First-principles data

GGA-PBEsol predicts that cubic perovskite RbPbI3 (remark: doubtful) has a mean electronic dielectric constant ε∞ of 5.691 and a long-wavelength index of refraction (isotropic average) of 2.386. In the lab, RbPbI3 (Pnma) shows an electronic permittivity of 4.82 (film, refractive index from interference).
EAM (force field) gives WMo3 (R-3m) (+1.2% uniaxial strain along [1-100]) an energy difference ΔE with respect to the unstrained lattice of 2.320 meV per atom and a uniaxial stress σ (positive in tension) of 3.906 GPa.